[r2SCAN meta-GGA] Zn2CaBa2 (space group P4/mbm, #127): crystallographic density Dx = 3.99 g/cm³
[r²SCAN+U] NiCr2O4 (space group I41/amd): dE_g/dP = -7.3 meV/GPa, computed band-gap deformation potential dE_g/d ln V = 1.35 eV, computed slope of the minimum direct gap vs. ln(V/V0) = 1.62 eV, normalized volume derivative of the magnetic moment, (V/M)(dM/dV) = 0.22, bulk modulus (K) = 185 GPa [expt.: bulk modulus 183 GPa (powder, 300 K, synchrotron XRD in helium-loaded diamond-anvil cell)]
[r²SCAN+rVV10] C16H22O2 (space group P-1, #2): energy above the ground-state hull = 155 meV per atom, cohesive energy Ec = 4.66 eV atom⁻¹, crystallographic density Dx = 1.24 g/cm³
[r2SCAN meta-GGA] Cu2Y3La (space group P4/mmm, #123): imaginary part of the dielectric constant due to interband transitions at 3 eV = 6.4, imaginary part of the dielectric constant due to interband transitions at 5 eV = 6.4
[r2SCAN meta-GGA] MnCr4V5 (space group P4/mmm, #123): principal component of the electric field gradient at the manganese site = -1.75 ×10²¹ V/m², (Vxx − Vyy)/Vzz at the Mn site = 0.00, unsigned quadrupole coupling constant (QCC) of Mn = 13.9 MHz, highest ν_NQR(Mn) = 4.18 MHz
[r²SCAN+rVV10] UCu2Tl2Se4 (space group C2/m, #12): valence band edge splitting ΔEv between spin channels = 0.43 eV, conduction band edge splitting ΔEc between spin channels = 0.54 eV
[r2SCAN meta-GGA] Ni2Zr5Sb (space group I4/mcm, #140): computed VBM–CBM gap = 0.0 eV
[r²SCAN+U] CoGeAsO6 (space group C2/c, #15): Neel temperature = 91 K, mean-field critical temperature = 118 K, asymptotic Curie temperature = -86 K, energy width of the spin-wave spectrum = 16 meV, maximum magnon velocity = 11 km s⁻¹, minimum magnon velocity v_min = 3.0 km s⁻¹
[r2SCAN meta-GGA] Sn4AuPd3Ca2 (space group P-4m2, #115): bare Drude plasma energy = 5.16 eV, minimum unscreened plasma energy over polarizations = 3.73 eV, ħω of the lowest plasmon = 11.83 eV, localised surface plasmon Q factor (−ε1/ε2) for 633 nm light = 1.1, solar absorptance at zero transmittance = 32 %, T_lum (film thickness 10 nm) = 44 %
[r2SCAN meta-GGA] Pu2AgLi3Se6 (space group C2/m, #12): conduction-band effective mass = 12.00 m0
[r²SCAN+rVV10] TaTeSe (space group P21/m, #11): mean Ta Bader volume = 14.6 Å³, mean Te Bader volume = 32.6 Å³, mean Se Bader volume = 27.9 Å³
[r2SCAN meta-GGA] Ni2Pd2Zn3 (space group R-3m): mean Bader charge on nickel atoms = -0.08 e, mean Bader charge on palladium atoms = -0.49 e, mean Bader charge on zinc atoms = 0.38 e